Computed values

PBEsol run on vacancy-ordered double perovskite Cs2SnCl6 (No. 225), under uniaxial strain of +1.6% in the [001] direction finished: average volume per atom = 31 Å³/atom; vs experiment: unstrained Cs2SnCl6 (Fm-3m): volume = 30.78 Å³/atom (diffraction)
EAM (force field) run on Fe-Co-Ni compound Fe2CoNi (No. 8), at a pressure of 2.5 GPa finished: average volume per atom = 11 Å³/atom
MACE-MPA-0 (machine-learned potential) run on As3 Ga6 N1 P1 Sb1 (No. 8) finished: average volume per atom = 22 Å³/atom
PBEsol run on NiAs-type CoS (No. 194) finished: average volume per atom = 12 Å³/atom; vs experiment: volume = 12.66 Å³/atom (diffraction)
PBEsol run on sodium vanadium oxide (NaVO2) (No. 166) (remark: not the ground state) finished: average volume per atom = 10 Å³/atom
EAM (force field) run on Ag-Al compound Ag2Al3 (No. 164), under uniaxial strain of -1.5% in the [0001] direction finished: average volume per atom = 19 Å³/atom
PET-OMat-S (machine-learned potential) run on bismuth bromide (Bi7Br3) (No. 12), at a pressure of 3 GPa finished: average volume per atom = 31 Å³/atom
PET-MAD-S 1.6 (machine-learned potential) run on Ge1 Si4 (No. 166), under uniaxial strain of +1.5% in the [1-100] direction finished: average volume per atom = 21 Å³/atom
PBEsol run on Fe (I4/mmm) finished: average volume per atom = 10 Å³/atom; vs experiment: Fe (Im-3m): volume = 11.70 Å³/atom (8 K, diffraction)
PBEsol run on tantalum niobium phosphide (TaNb4P5) (No. 12) finished: average volume per atom = 16 Å³/atom
MACE-MPA-0 (machine-learned potential) run on Y-123 (YBa2Cu3O7) finished: average volume per atom = 14 Å³/atom; vs experiment: volume = 13.25 Å³/atom (diffraction)
r²SCAN run on 8H-ZnS finished: average volume per atom = 20 Å³/atom; vs experiment: volume = 19.71 Å³/atom (8-layer polytype, diffraction)